Simulation summary

| Crystal | Symmetry | Case | measured | Theory | Remark | Result |
|---|---|---|---|---|---|---|
| monoclinic Hf2CuAl3 | Cm, No. 8 | - | - | PET-MAD-S 1.6 (machine-learned potential) | - | average volume per atom 17 Å^3/atom |
| Mg3Pb2SiCl18 | - | sheet | - | DFT (r2SCAN) | - | conduction band minimum below the vacuum level 6.3 eV |
| rhombohedral ZrSeTe | R3m, No. 160 | - | - | DFT (LDA) | doubtful: it includes the strain energy of another functional's geometry | E_form -1.0 eV/atom |
| orthorhombic SiC | Pmma, No. 51 | - | SiC (R3m): volume 10.35 Å³/atom (diffraction) | DFT-PBE | - | average volume per atom 11 Å^3/atom |
| Sn4S5Se3 | P3m1 | - | SnS1.25Se0.75 (alloy, P-3m1): optical gap 1.71 eV (300 K, piezoreflectance) | HSE03 | - | computed smallest direct gap 1.217 eV |
| pyrochlore Ir2Pb2O7 | - | - | - | PET-OMat-S+D3(BJ) (machine-learned potential) | - | average volume per atom 13 Å^3/atom |
| tetragonal CsBa2Br5 | I4/mcm, No. 140 | - | - | PET-OMAD-S (machine-learned potential) | - | E_form -2.2 eV/atom |
| NbCd | Pmma | -0.5% biaxial strain in the (001) plane | - | DFT (r2SCAN) | - | longest Cd–neighbour distance in the first coordination sphere 3.170 Å; lattice strain Δd/d0 of the (001) planes 0.403 % |
| Sn5C4Ge | P3m1 | - | - | PET-OMAD-S (machine-learned potential) | doubtful: it relaxed to a cell whose proportions differ from the given one's by over 8% | elastic tensor component C44 39.66 GPa; polycrystalline Poisson's ratio ν (Hill average) 0.308; polycrystalline longitudinal sound velocity 4.984 km/s; aggregate shear-wave velocity VS 2.625 km/s; elastic-constant Debye temperature TD 334.1 K |
| Ga2ScBN4 | Cm | - | - | DFT (LDA) | - | average volume per atom 10 Å^3/atom |
| GaP | R-3m | - | GaP (F-43m): volume 20.24 Å³/atom (diffraction) | PBE+D4 | - | average volume per atom 20 Å^3/atom |
| beta-Co | - | - | C12 160 GPa (298 K), C44 92 GPa (298 K); Co (cubic close-packed (fcc), nanocrystalline, Fm-3m): ordered moment 1.8 μB (film, 21.6 nm, for Co, 300 K, SQUID magnetometry) | DFT (LDA) | - | elastic tensor component C12 223.9 GPa; elastic tensor component C44 183.5 GPa; maximum local spin moment 1.493 μB |
| orthorhombic TiCrO4 | Pmn2_1, No. 31 | [010], [001] shear strain component = +0.75% | - | MACE-MPA-0 (machine-learned potential) | - | total energy per atom referenced to zero strain 0.114 meV/atom; shear stress 0.433 GPa |
| LiF | - | +1% isotropic strain within the (001) plane | unstrained LiF (Fm-3m): volume 8.17 Å³/atom (diffraction) | PET-OMAD-S (machine-learned potential) | - | average volume per atom 8 Å^3/atom |
| orthorhombic In3PAs2 | Imm2, No. 44 | - | - | DFT-PBEsol | - | average volume per atom 27 Å^3/atom |
| δ-WC | - | - | C33 972 GPa (single crystal, ultrasonic pulse-echo), C44 328 GPa (single crystal, ultrasonic pulse-echo), Poisson's ratio 0.22 (298 K), longitudinal speed of sound 7.04 km/s (ceramic, hot-pressed, 2.8 wt% W2C, about 1% porosity), transverse speed of sound 4.4 km/s (ceramic, 98.5% dense, sound velocity measurement), Debye temperature 493 K (hexagonal, calorimetric, computed per mole of metal atoms only, low-temperature specific heat) | DFT-PBEsol | - | elastic tensor component C33 989.0 GPa; elastic tensor component C44 321.9 GPa; polycrystalline Poisson's ratio ν (Hill average) 0.207; polycrystalline longitudinal sound velocity 7.143 km/s; aggregate shear-wave velocity VS 4.340 km/s; elastic-constant Debye temperature TD 656.4 K |
| rhombohedral TiAlI6 | R3, No. 146 | - | - | LAK | - | net magnetization 0.1 μB/atom |
| Ti5Co11 | P4mm | - | - | MACE-MPA-0 (machine-learned potential) | - | E_form -0.2 eV/atom |
| orthorhombic CoNi | Imma, No. 74 | - | - | DFT (LDA) | doubtful: it includes the strain energy of another functional's geometry | relative energy E_rel (reference: R-3m ordering) 0.180 meV/atom |
| HgMg2Se3 | P-3m1 | on the lattice of PbMg2Se3 | - | RPBE | - | lowest Γ-point phonon frequency excluding acoustic modes (imaginary reported as negative) -58.07 cm⁻¹ |
| tetragonal Li2CdSiTe4 | I-4, No. 82 | [100], [001] shear strain component = +4.5% | - | DFT (r2SCAN) | doubtful | me* 0.63 m_0 |
| simple cubic Sb | - | pressurized to 8 GPa | - | DFT-PBE | doubtful | density of states N(E) averaged over approximately EF ± 0.2 eV 0.436 states/eV per atom |
| cubic HfSiO4 | F-43m, No. 216 | - | - | hybrid DFT (HSE06) | - | computed smallest direct gap 6.359 eV |
| tetragonal Ti2TaMoAl12 | P4/mmm, No. 123 | - | - | DFT (r2SCAN) | doubtful: it includes the strain energy of another functional's geometry | E_form -0.4 eV/atom |
| rhombohedral B2AsSb | R3m, No. 160 | - | - | HSE06@PBE | - | computed smallest direct gap 1.985 eV |
| trigonal SnSi2C3 | P3m1, No. 156 | - | - | GW (G0W0 from PBE) | - | computed Eg 1.1 eV |
| cubic CuCo2O4 | Fd-3m, No. 227 | -0.8% isotropic strain within the (001) plane | - | PET-OMat-S (machine-learned potential) | - | average volume per atom 9 Å^3/atom |
| trigonal Sn3SeTe2 | P-3m1, No. 164 | pressurized to 2 GPa | - | DFT (r2SCAN) | - | average volume per atom 29 Å^3/atom |
| Ba3ZrTi2O9 | P4/mmm | - | - | DFT-PBEsol | - | average volume per atom 13 Å^3/atom |
| anatase TiO2 | I4_1/amd, No. 141 | - | highest zone-centre phonon 639 cm⁻¹ (anatase, powder, Raman) | DFT-PBE | without LO-TO splitting | top zone-centre optical mode 603 cm⁻¹ |
| Eu3FeO | Pm-3m | on the lattice of Eu3GaO | - | DFT-PBE | - | net magnetization 4.7 μB/atom |
| Al2AsSb | R3m | +1.6% biaxial strain in the (0001) plane, other dimensions held | - | PBE+D3 | - | directionally averaged hole effective mass (harmonic mean) 0.169 m_0; mean biaxial stress (tension positive) 2.146 GPa |